{"compound": "ordered Cs0.25K0.75I0.5Br0.5", "space_group": "I4/mmm, #139", "method": "PET-OMat-S+D3(BJ) (machine-learned potential)", "cell volume per atom [Å3/atom]": 43.8}
{"compound": "ordered Sn0.5Si0.25Ge0.25O2", "space_group": "Immm, #71", "method": "GGA-PBEsol", "cell volume per atom [Å3/atom]": 10.4}
{"compound": "Sn3GeO8", "space_group": "Cmmm", "method": "rigid-ion Morse (force field)", "cell volume per atom [Å3/atom]": 11.3}
{"compound": "HfO2", "space_group": "Pca21, #29", "measured": "HfO2 (P21/c): volume = 11.53 Å³/atom (diffraction)", "method": "SevenNet-l3i5 (machine-learned potential)", "cell volume per atom [Å3/atom]": 11.3}
{"compound": "Ge2N2O", "space_group": "Cmc21, #36", "measured": "volume = 13.68 Å³/atom (diffraction)", "method": "GGA-PBE", "cell volume per atom [Å3/atom]": 14.3}
{"compound": "ordered LiTa0.5Nb0.5O3", "space_group": "R-3, #148", "method": "r2SCAN+D3(BJ)-ATM", "cell volume per atom [Å3/atom]": 10.5}
{"compound": "ordered Zr0.8Ti0.2C", "space_group": "C2/m, #12", "method": "PET-MAD-S 1.6 (machine-learned potential)", "cell volume per atom [Å3/atom]": 12.6}
{"compound": "Sc2InN3", "space_group": "P-3m1", "method": "GGA-PBE", "cell volume per atom [Å3/atom]": 12.0}
{"compound": "ZrLiSiAs", "space_group": "P4/nmm, #129", "method": "MACE-MPA-0 (machine-learned potential)", "cell volume per atom [Å3/atom]": 16.8}
{"compound": "HfTiSSe3", "space_group": "C2/m", "method": "r2SCAN+D3(BJ)", "cell volume per atom [Å3/atom]": 22.9}
{"compound": "Heusler LuCu2In", "space_group": "Fm-3m, #225", "measured": "volume = 17.24 Å³/atom (diffraction)", "method": "PET-OMat-S (machine-learned potential)", "cell volume per atom [Å3/atom]": 17.4}
{"compound": "B2 MgAg", "measured": "volume = 18.00 Å³/atom (diffraction)", "method": "LDA", "cell volume per atom [Å3/atom]": 16.9}